orthorhombic Ni3P2 (Cmcm, #63), no spin by r²SCAN+rVV10 -> formation energy per atom -0.42 eV per atom
NbOF (P-1) by DFT (r2SCAN) -> formation energy per atom -2.80 eV per atom
ScNi (Pm-3m) by DFT (r2SCAN) -> formation energy per atom -0.47 eV per atom [expt.: formation enthalpy = -89.3 kJ/mol (give or take 0.024, by direct synthesis calorimetry)]
orthorhombic GaNb3N6 (Cmc2_1, #36) by DFT (r2SCAN) -> formation energy per atom -0.86 eV per atom
triclinic BaSn2AsN (P-1, #2) by DFT (r2SCAN) -> formation energy per atom -0.50 eV per atom
Au2RuMoO6 (P21/m) by DFT (r2SCAN) -> formation energy per atom -1.09 eV per atom
RuAl2Si (C2/m) by DFT (r2SCAN) -> formation energy per atom -0.52 eV per atom
monoclinic CuHgPCl (C2/m, #12) by r²SCAN+rVV10 -> formation energy per atom -0.34 eV per atom
orthorhombic Lu3Fe2Si2As (Cmcm, #63) by DFT (r2SCAN) -> formation energy per atom -0.78 eV per atom
tetragonal K3Ta2TcO8F (P4/mmm, #123) by DFT (r2SCAN) -> formation energy per atom -2.62 eV per atom
orthorhombic BiCrO3 (Pnma, #62) by r²SCAN+U -> formation energy per atom -1.85 eV per atom
triclinic S6O18 (P-1, #2) by r²SCAN+D4 -> formation energy per atom -1.14 eV per atom [expt.: SO3 (I, β): formation enthalpy = -108.63 kcal/mol (298 K)]
tetragonal ScNbCu2Al2 (I-42d, #122) by DFT (r2SCAN) -> formation energy per atom -0.22 eV per atom
Cs10MoAs14O2S2I2 (P1) by DFT (r2SCAN) -> formation energy per atom -0.92 eV per atom
monoclinic Bi2FeO5 (P2_1, #4) by r²SCAN+U+rVV10 -> formation energy per atom -1.38 eV per atom
monoclinic VMoC (C2/m, #12) by DFT (r2SCAN) -> formation energy per atom -0.31 eV per atom
KCo3Ru4O12 (Im-3) by r²SCAN+U -> formation energy per atom -1.31 eV per atom
tetragonal V2FeH6 (I4/mmm, #139) by DFT (r2SCAN) -> formation energy per atom -0.13 eV per atom
orthorhombic MnFe2P3 (Pnma, #62) by DFT (r2SCAN) -> formation energy per atom -0.47 eV per atom
monoclinic ZrNiCu2 (Cm, #8) by DFT (r2SCAN) -> formation energy per atom -0.24 eV per atom
neodymium orthoferrite (NdFeO3) by r²SCAN+U -> formation energy per atom -2.81 eV per atom [expt.: formation enthalpy = -1362 kJ/mol (298.15 K)]
trigonal Zn3MoO5 (P3, #143) by DFT (r2SCAN) -> formation energy per atom -1.70 eV per atom
orthorhombic CuGeO3 (Pnma, #62) by r²SCAN+U -> formation energy per atom -1.35 eV per atom
monoclinic CuWO4 (C2/c, #15) by r²SCAN+U -> formation energy per atom -1.64 eV per atom [expt.: CuWO4 (P-1): formation enthalpy = -1105 kJ/mol, or -1.9088 eV/atom (298 K)]
rhombohedral TiVRu4Ge2 (R-3m, #166) by DFT (r2SCAN) -> formation energy per atom -0.59 eV per atom
monoclinic CaMgO2 (C2/m, #12) by r²SCAN+rVV10 -> formation energy per atom -3.07 eV per atom
monoclinic ZnScO2 (Pc, #7) by DFT (r2SCAN) -> formation energy per atom -2.74 eV per atom
monoclinic BiRh3S6 (P2_1/c, #14) by r²SCAN+rVV10 -> formation energy per atom -0.56 eV per atom
tetragonal Ta3Au2Se (P4/nmm, #129) by r²SCAN+rVV10 -> formation energy per atom -0.32 eV per atom
tetragonal Co4Sn5 (P-4c2, #116) by DFT (r2SCAN) -> formation energy per atom 0.18 eV per atom
monoclinic CaAl2TaS6 (P2/m, #10) by DFT (r2SCAN) -> formation energy per atom -1.42 eV per atom
orthorhombic FeSi2P4 (Pnnm, #58) by r²SCAN+rVV10 -> formation energy per atom -0.28 eV per atom